Simulation summary

LDA run on PbAgLaSb (space group P4/nmm, #129), +4.5% biaxial strain in (110), no Poisson relaxation finished: mean density of states in a window of roughly ±0.2 eV centred on EF = 0.529 states/eV per atom, E_strained − E_unstrained = 43.40 meV per atom, average in-plane normal stress (+ tensile, − compressive) = 5.375 GPa
PBEsol run on Ni2AgGe (space group Fm-3m) finished: calculated density = 9.726 g/cm³, mean nearest-neighbour (NN) spacing = 2.547 Å, cell length a = 5.881 Å, avg. NN distance at the Ag site (8 neighbors) = 2.547 Å
LDA run on GaIrCu₂ (space group Fm3̄m, #225) finished: atomic volume = 12 A^3/atom
r2SCAN run on MoReO₆ (space group P2₁/m, #11) (remark: doubtful: it includes the strain energy of another functional's geometry) finished: E_f = -1.9 eV atom⁻¹
TPSS run on SnGe2O6 (space group C2), +1.2% biaxial strain in the (001) plane finished: effective mass of electrons = 0.42 m_e
PBEsol run on Pd₂BaPAs (space group P4/mmm, #123), (001)-plane biaxial strain: +3% finished: atomic volume = 21 A^3/atom
PBE run on CoMo (space group R3̄m, #166) (remark: not the ground state) finished: E_f = 0.3 eV atom⁻¹
SCAN run on ordered Cd₀.₅Zn₀.₅S (space group P3m1, #156) finished: computed bandgap = 1.8 eV
r2SCANh run on TiCu₂Cs₂Se₄ (space group P4₂/mcm, #132), external pressure of 2 GPa finished: computed bandgap = 2.1 eV
PBEsol run on ordered Sn₀.₅Si₀.₅O₂ (space group P2, #3), -1% [010] uniaxial strain finished: E_strained − E_unstrained = 0.266 meV per atom, uniaxial tensile stress (negative in compression) = -0.312 GPa
PET-OMat-S (machine-learned potential) run on SnGaHf₆ (space group P6̄m2, #187) (remark: without LO-TO splitting) finished: highest-frequency Γ mode without LO–TO splitting = 162 cm-1
PBE run on Zn3O2S (space group Imm2), at 12 GPa finished: effective mass of electrons = 0.16 m_e
r2SCAN run on Ba2SrTi3O9 (space group Pm), +2.4% biaxial strain in the (001) plane (remark: doubtful) finished: c-axis length = 11.72 Å, distance from barium to the furthest atom in its first coordination sphere = 2.946 Å, (001) out-of-plane strain = -2.204 %
PBE run on magnesium metasilicate (space group Ibam, #72) finished: calculated density = 2.322 g/cm³, mean nearest-neighbour (NN) spacing = 1.697 Å, cell length a = 9.552 Å, cell length b = 10.90 Å, c-axis length = 5.519 Å, avg. NN distance at the Mg site (4 neighbors) = 1.952 Å; vs lab value: MgSiO3 (enstatite, Pbca): density 3.194 g/cm³ (X-ray density)
r2SCAN run on WZrO₅ (space group I4mm, #107) finished: effective mass of electrons = 0.47 m_e
LDA run on fluoroperovskite cesium calcium fluoride finished: atomic volume = 17 A^3/atom
PBE+D3(BJ) run on Bi₂Sb₂Se₃Te₃ (space group Pm, #6), sheared by +3% between the [100] and [010] axes finished: mean nearest-neighbour (NN) spacing = 2.938 Å, shortest Te nearest-neighbour distance = 2.967 Å, distance from tellurium to the furthest atom in its first coordination sphere = 3.226 Å
MACE-MPA-0+D3(BJ) (machine-learned potential) run on m-lithium metazirconate, (001)-plane biaxial strain: -3% finished: atomic volume = 10 A^3/atom
SevenNet-l3i5 (machine-learned potential) run on Zn₄Mg₃O₇ (space group R3m, #160), R3m site ordering, fraction of unlike pairs = 29% finished: E_f = -1.9 eV atom⁻¹
PBEsol run on Cs3ZnBr5 (space group I4/mcm) (remark: doubtful) finished: hole effective mass (harmonic mean over directions) = 1.862 m_e
PBE run on Ag2CuSn (space group P21/m), -1.2% biaxial strain in the (001) plane (remark: doubtful) finished: E_strained − E_unstrained = 1.075 meV per atom
PET-OMAD-S (machine-learned potential) run on Cu₂NCl (space group C2, #5) finished: K0 = 90 GPa
PBEsol run on Nb₄C₃N (space group Pm3̄m, #221) finished: calculated density = 8.038 g/cm³, mean nearest-neighbour (NN) spacing = 2.216 Å, cell length a = 4.433 Å, avg. NN distance at the Nb site (6 neighbors) = 2.216 Å
PET-MAD-S 1.6 (machine-learned potential) run on sodium orthostannate (space group P1̄, #2), -3% [001] uniaxial strain finished: E_strained − E_unstrained = 2.185 meV per atom, uniaxial tensile stress (negative in compression) = -1.550 GPa
PBEsol run on TaSiC₂ (space group P6₃mc, #186), sheared by +3.6% between the [11̄00] and [112̄0] axes finished: mean nearest-neighbour (NN) spacing = 1.946 Å, shortest C nearest-neighbour distance = 1.908 Å, distance from carbon to the furthest atom in its first coordination sphere = 2.153 Å
PBE run on lead metavanadate (space group C2/m, #12) finished: computed bandgap = 2.0 eV; vs lab value: PbV2O6 (Pnma): band gap 2.6 eV
SevenNet-l3i5 (machine-learned potential) run on MoSi2-type Hf2Cu (space group I4/mmm), +1.6% biaxial strain in the (001) plane finished: min. optical phonon freq. at Γ (imag. as negative) = 94.28 cm-1
PBEsol run on WHfCSi (space group R3m, #160) finished: calculated density = 11.94 g/cm³, mean nearest-neighbour (NN) spacing = 2.278 Å, cell length a = 3.191 Å, c-axis length = 19.03 Å, avg. NN distance at the W site (3 neighbors) = 2.134 Å
MACE-MPA-0 (machine-learned potential) run on SnSiC2 (space group P3m1), on the lattice of PbSiC2 finished: C44 = 64.83 GPa
PBEsol run on Al2TaNbO8 (space group Cm), +2.4% biaxial strain in the (001) plane finished: E_strained − E_unstrained = 15.53 meV per atom, average in-plane normal stress (+ tensile, − compressive) = 8.422 GPa
HSE06@PBE run on Al₂GaN₃ (space group Cm, #8) finished: computed bandgap = 4.7 eV; vs lab value: Al2GaN3 (alloy, P63mc): band gap 4.87 eV (film, optical transmittance and reflectance)
PBEsol run on MgHg₄SeTe₄ (space group R3m, #160) finished: calculated density = 7.062 g/cm³, mean nearest-neighbour (NN) spacing = 2.763 Å, cell length a = 4.558 Å, c-axis length = 55.53 Å, avg. NN distance at the Mg site (4 neighbors) = 2.781 Å